Calculated properties

PET-OMat-S (machine-learned potential) predicts that NiCoAl5 (No. 160) has a frequency of the lowest Γ-point optical mode (negative values denote imaginary frequencies) of 59.81 cm^-1. PBEsol predicts that Sn2GeSe3 (No. 164) (+3% biaxial strain in the (10-10) plane) has an energy relative to the unstrained structure of 12.80 meV/atom and an average in-plane stress (tensile positive) of 2.602 GPa. AM05 gives BaSrNb2O6 (No. 123) a density of states within about 0.2 eV of the Fermi energy of 0.251 states/eV per atom. PBEsol gives K2TaNbS6 (No. 25) a density of states within about 0.2 eV of the Fermi energy of 0.136 states/eV per atom. r2SCAN predicts that Ge3Si (No. 115) (remark: without LO-TO splitting) has a top zone-centre optical mode of 403 cm^-1. HSE06@PBE gives InGa3O6 (R-3) (R-3 order with 50% unlike pairs) a computed energy gap of 3.34 eV. When In0.5Ga1.5O3 (alloy, monoclinic beta-Ga2O3 type (dominant), C2/m) is measured, the band gap is 4.55 eV (film). PET-OMat-S (machine-learned potential) predicts that actinium nitride (AcN) (No. 186) (+0.75% biaxial strain in the (0001) plane) has a frequency of the lowest Γ-point optical mode (negative values denote imaginary frequencies) of 62.36 cm^-1. r2SCAN gives LaRu3Si2 (No. 191) (remark: doubtful: it includes the strain energy of another functional's geometry) a formation energy per atom of -0.66 eV/atom. PBE gives a 2D slab of molybdenum disulphide (MoS2) an ionization potential of 5.94 eV. PBEsol gives Pb3ZrTi2O9 (No. 6) (+2.25% biaxial strain in the (001) plane) an a-axis lattice constant of 5.915 Å, a unit-cell edge length b of 4.051 Å, a c-axis length of 8.805 Å, a mass per unit volume of 7.793 g/cc, a nearest-neighbor distance averaged over all atoms of 2.015 Å and a d_min(Pb–first shell) of 2.384 Å. PBE predicts that Pb2SnTiO6 (No. 99) has a VRH shear modulus G of 29.72 GPa, a Young's modulus E in the Hill approximation of 78.20 GPa, a second-order elastic constant C11 of 174.9 GPa, a second-order elastic constant C12 of 92.15 GPa, a second-order elastic constant C13 of 53.26 GPa and a second-order elastic constant C33 of 52.41 GPa. HSE06@PBE predicts that SrPbZr2O6 (No. 25) has a computed energy gap of 4.73 eV. PBE+rVV10L gives Ag4PdNiSn2 (No. 6) (+2% biaxial strain in the (001) plane, other dimensions held) a density of states within about 0.2 eV of the Fermi energy of 0.425 states/eV per atom. HSE06@PBE gives a 2D slab of W3S5Se (+2.25% uniaxial strain along a shortest lattice vector, other dimensions held) (remark: doubtful) an electron affinity χ of 3.56 eV. PW91 gives rock-salt InAs (Fm-3m) (remark: without LO-TO splitting) a top zone-centre optical mode of 105 cm^-1. In the lab, InAs (zinc blende, F-43m) shows a highest zone-centre phonon of 218.7 cm⁻¹ (300 K, micro-Raman backscattering). PBEsol gives cubic LaAlO3 (Pm-3m) (-3% uniaxial strain along [001]) a mass per unit volume of 6.735 g/cc, a nearest-neighbor distance averaged over all atoms of 2.018 Å, a d_min(La–first shell) of 2.636 Å, a maximum first-shell bond length around lanthanum of 2.686 Å and a mean strain normal to the load axis of 0.842 %. Measurements on unstrained LaAlO3 (rhombohedral perovskite, R-3c) find a density of 6.51 g/cm³. LDA (VWN) gives YHf2V (No. 25) a computed energy gap of 0.00 eV. PBE predicts that Ga5In3N8 (No. 156) has a computed minimum direct energy gap of 0.313 eV. PBE+D3(BJ) predicts that MoW3S8 (No. 44) (-1% biaxial strain in the (010) plane) has a maximum first-shell bond length around molybdenum of 2.399 Å and a lattice strain perpendicular to the (010) planes of 0.341 %. PBEsol gives W2GeSiO8 (No. 156) a mean atomic volume of 21.8 A^3/atom. MACE-MPA-0 (machine-learned potential) gives Au3Ag3Sn2 (No. 187) a second-order elastic constant C44 of 14.68 GPa. PBE+D3(BJ) gives ScB3N4 (No. 44) (on the lattice of AlB3N4) a nearest-neighbor distance averaged over all atoms of 1.490 Å and an avg. NN distance at the Sc site (3 neighbors) of 1.756 Å. HSE06 predicts that Cs2LiSbI6 (No. 225) has a computed energy gap of 2.28 eV. PBEsol predicts that a 2D slab of SnMgO2 (+1% biaxial strain in its plane) has an average electron effective mass of 0.80 m₀.